According to DFT (PBEsol), ZrB2 [Cmmm] has an atomic volume of 10 Å3/atom. Experimentally, ZrB2 (P6/mmm) has a volume of 10.18 Å³/atom (diffraction).
According to DFT (PBEsol), the (001) surface plane of rock-salt ThN [Fm-3m] (film thickness 12.8 Å) has a density of states N(E) averaged over approximately E_F ± 0.2 eV of 0.415 states/eV per atom.
According to HSE06@PBE, a 2D slab of AsSbSe2Te [R3m] (2 layers thick) (remark: doubtful) has an E_vac − E_VBM of 5.3 eV.
According to DFT (PBE), the point defect As_Si in Ti2SiGe [Pmmm] (1 out of 8) has a substitution energy E_sub of -0.3 eV.
According to DFT (PBE), the (11-20) surface plane of MgZnSe2 [P3m1] (film thickness 6.1 Å) has an electron affinity (EA) of 3.5 eV.
According to rev-vdW-DF2, the point defect Fe_Nb in NbSnS4 [P3m1] (1 out of 4) (remark: doubtful) has a unit-cell parameter a of 3.528 Å, a lattice parameter c of 11.72 Å, an average distance from the impurity site to the 6 nearest atoms of 2.373 Å and a lattice volume change on a per-atom basis of -0.916 %.
According to DFT (PBEsol), the (100) surface plane of TiSi [Cmmm] (film thickness 10.9 Å) (remark: doubtful) has a density of states N(E) averaged over approximately E_F ± 0.2 eV of 0.647 states/eV per atom.
At the DFT (PBEsol) level, the point defect As_Pb (6-fold site) in shandite-type Rh3Pb2Se2 (1 out of 8) shows a density of states N(E) averaged over approximately E_F ± 0.4 eV of 0.511 states/eV per atom.
At the r2SCAN meta-GGA level, Fe2CoNi2 [Cm] (remark: doubtful: the average over energy may be far from the value at the Fermi level itself, and can even change the other way) shows a density of states N(E) averaged over approximately E_F ± 0.4 eV of 0.794 states/eV per atom.
According to WC, the (100) surface plane of NaZnSb [P4/nmm] (film thickness 4.4 Å) has an E_vac − E_VBM of 3.2 eV.
At the r2SCAN meta-GGA level, PdNb2O3S3 [Cm] shows a density of states N(E) averaged over approximately E_F ± 0.2 eV of 0.130 states/eV per atom.
According to r2SCAN meta-GGA, the (11-20) surface of LiVO2 [R-3m] (6.9 Å film) has a workfunction of 3.3 eV.
At the DFT (PBEsol) level, AlGaP2 [P-4m2] shows a calculated density of 3.246 g/cm³, an average nearest-neighbor distance of 2.361 Å, an average distance d_avg from Ga to the 4 nearest atoms of 2.361 Å and an average distance d_avg from Al to the 4 nearest atoms of 2.363 Å.
At the DFT (PBE) level, a neutral O interstitial in Ta4C3 [R3m] (28-atom cell) shows a density of states N(E) averaged over approximately E_F ± 0.4 eV of 0.355 states/eV per atom.
At the AM05 level, the point defect Sb_Ti in rhombohedral BaTiO3 (1 out of 7) (remark: doubtful: it includes the strain energy of another functional's geometry) shows a substitution energy E_sub of 7.0 eV.
According to DFT-LDA, Y4As2S3 [P-6m2] has a compression modulus of 73 GPa.
At the HSE06 hybrid DFT level, the (10-10) surface of R8 Si [R-3] (3.4 Å film, hydrogen-capped) shows an E_vac − E_VBM of 6.0 eV.
At the DFT (PBEsol) level, the (10-10) surface plane of ScHf3 [P63/mmc] (film thickness 11.1 Å) shows a density of states N(E) averaged over approximately E_F ± 0.2 eV of 1.167 states/eV per atom.
At the DFT (PBE) level, V substituting for Ti (site 2 of 3) in TiSiC2 [P3m1] (1 in 12) (remark: doubtful: the moment doesn't fit the electron count, so bands are partly filled on this k-mesh) shows a total spin magnetic moment of the cell of 0.751 μ_B and a maximum local spin moment of 0.142 μ_B.
At the DFT (PBE) level, Mg6SiGe2 [Immm] shows a compression modulus of 52 GPa.
At the PW91 level, a neutral Be vacancy in BeZnSe2 [P3m1] (36-atom cell, from the pure elements) (remark: doubtful: it includes the strain energy of another functional's geometry) shows an E_f of 3.0 eV.
At the DFT-LDA level, a 2D slab of ScGe2SbSe5 [P3m1] (1 monolayer) (remark: doubtful) shows an E_vac − E_VBM of 5.2 eV.
At the DFT (PBEsol) level, the (001) surface plane of FeB [Cmcm] (film thickness 5.9 Å) shows a specific surface energy of 3.4 J/m².
At the DFT-LDA level, the (10-10) surface of Zr2CN [R-3m] (5.6 Å film) shows a workfunction of 4.0 eV.
According to HSE06@PBE, the (11-20) surface plane of Al2PAs [R3m] (film thickness 6.0 Å) has a theoretical E_g (direct) of 1.014 eV.
According to DFT-LDA, the (11-20) surface plane of NiCuSb2 [P-3m1] (film thickness 4.0 Å) has a density of states N(E) averaged over approximately E_F ± 0.2 eV of 0.535 states/eV per atom.
According to DFT (PBE), the point defect Va_Hf^0 (site 2 of 2) in Hf3ZrO8 [Amm2] (24-atom cell, μ_i = μ_i(pure element)) (remark: doubtful) has an E_f of 16.0 eV.
According to HSE06@PBE, the (100) surface plane of Zn6SeTe5 [C2] (film thickness 19.1 Å) has an electron affinity (EA) of 3.4 eV.
According to HSE06@PBE, the (11-20) surface plane of B4 MgO (film thickness 8.3 Å) has an E_vac − E_VBM of 7.0 eV. When MgO (Fm-3m) is measured, the ionisation energy is 6.7 eV (MIES).
At the optB88-vdW level, the (100) surface plane of Lu2Pd2In [P4/mbm] (film thickness 7.6 Å) (remark: doubtful: the k-mesh, or the interpolation on it, may be too coarse) shows a density of states N(E) averaged over approximately E_F ± 0.2 eV of 0.672 states/eV per atom.
At the r2SCAN meta-GGA level, the (100) surface plane of NiFe [C2/m] (film thickness 8.1 Å) shows a workfunction of 4.9 eV.
At the DFT (PBEsol) level, the (100) surface of PdF4 [I41md] (6.6 Å film) shows an electron affinity (EA) of 8.7 eV.